Crystal	Symmetry	Case	Theory	Remark	Result	experiment
nickel(III) fluoride	R3̄c	keeping the PdF₃ lattice	TPSS	-	theoretical band gap 0.0 eV	-
Ruddlesden-Popper dibarium stannate	I4/mmm	uniaxially strained by +4.5% along [100]	GGA-PBEsol	-	strain energy 14.23 meV/atom; tension-positive uniaxial stress 6.108 GPa	-
Hf3BN2	Immm	-0.75% biaxial strain in the (001) plane	r²SCAN	-	density of states within about 0.2 eV of the Fermi energy 0.208 states/eV per atom; strain energy 2.358 meV/atom; mean in-plane stress (negative in compression) -4.135 GPa	-
Rb₂ScInI₄Br₂	P1̄	-	SevenNet-l3i5 (machine-learned potential)	-	heat of formation -1.4 eV per atom	-
K₂CaSn₂S₄	C2/m	biaxially strained by +3.6% in the (100) plane, cell otherwise fixed	GGA-PBEsol	-	average nearest-neighbor distance 2.725 Å; smallest first-neighbour distance of sulfur 2.485 Å; longest center-to-vertex distance in the S coordination polyhedron 2.836 Å	-
ordered Mg₁.₅Hg₀.₅MnS₃	P3m1	-	r²SCAN	not the ground state	largest local magnetic moment (spin contribution) 4.434 μB	-
β-dimagnesium silicide	-	uniaxially strained by +2% along [111]	vdW-DF3-opt2	-	mean atomic volume 21 Å^3/atom	unstrained Mg2Si (Fm-3m): volume = 21.22 Å³/atom (diffraction)
La₄S₂TeSeH₄	C2/m	biaxial ε_∥ = -0.75%, (010) plane	r²SCAN	-	cell parameter a 17.48 Å; b 4.138 Å; lattice parameter c 7.096 Å; density 5.876 g/cm^3; average nearest-neighbor distance 2.599 Å; smallest first-neighbour distance of sulfur 2.982 Å	-
chalcopyrite ZGP	-	biaxial ε_∥ = -1.5%, (001) plane	r²SCAN	-	static ε_r 12	unstrained ZnGeP2 (chalcopyrite, I-42d): static permittivity = 11.48
Ag₃NbSeTe₃	R3m	keeping the K₃NbSeTe₃ lattice	r2SCAN+D3(BJ)	-	theoretical min. direct gap 1.242 eV	-
MgGa₅	P6̄2m	-	GGA-PBEsol	doubtful	density of states within about 0.2 eV of the Fermi energy 0.366 states/eV per atom	-
PtAg₃	Pm3̄m	under 4 GPa pressure	LDA	-	mean carrier speed at the Fermi energy 8.037 10⁵ m/s	-
TiSiC₂	P3m1	-	PET-OMat-S (machine-learned potential)	-	heat of formation -0.1 eV per atom	-
Zr₂RuAl₃	R3̄m	-	GGA-PBEsol	-	lowest q = 0 optical phonon frequency ν_opt (minus sign if imaginary) 104.4 1/cm; ρ_ph(300 K) in the ab plane 83.54 μΩ·cm; 300 K lattice-scattering resistivity along c 36.69 μΩ·cm; EPC constant λ 0.681; electronic mean free path at T = 300 K 2.895 nm	-
ordered Cd₀.₂₅Hg₀.₅Zn₀.₂₅S₀.₇₅Se₀.₂₅	Pm	-	MACE-MPA-0 (machine-learned potential)	-	mean atomic volume 26 Å^3/atom	-
CuAgP	F4̄3m	-	r2SCAN-L	-	density of states within about 0.4 eV of the Fermi energy 0.453 states/eV per atom; mixing enthalpy with respect to Fm3̄m Cu₂P and Fm3̄m Ag₂P 96.92 meV/atom	-
MgAl₂B₆	R3̄m	-	HSE	doubtful: it includes the strain energy of another functional's geometry	mixing enthalpy with respect to P6/mmm AlB₂ and P6/mmm MgB₂ -43.74 meV/atom	-
C15 TiCo₂	-	biaxially strained by +3% in the (110) plane, cell otherwise fixed	HSE	without LO-TO splitting	top zone-centre optical mode 343 1/cm	-
ordered HfGeSe₀.₂₅S₀.₇₅	I4mm	-	r²SCAN	-	mean atomic volume 18 Å^3/atom	-
SnPt₃Se₈	C2/m	-	r2SCAN+D3(BJ)-ATM	-	heat of formation -0.5 eV per atom	-
damiaoite (PtIn₂)	-	-	r²SCAN	-	cell parameter a 6.406 Å; density 10.73 g/cm^3; average nearest-neighbor distance 2.774 Å; smallest first-neighbour distance of platinum 2.774 Å; longest center-to-vertex distance in the Pt coordination polyhedron 2.774 Å	a = 6.364 Å (diffraction), density = 10.94 g/cm³ (damiaoite, given as specific gravity)
Ca₂PH	P3̄m1	-	AFQMC	-	cohesive energy of the solid 3.071 eV per atom	-
In2AlGaNAs3	Cm	-	LDA	-	heat of formation -0.3 eV per atom	-
ordered InP₀.₈Sb₀.₂	Imm2	-	GGA-PBEsol	-	heat of formation -0.2 eV per atom	-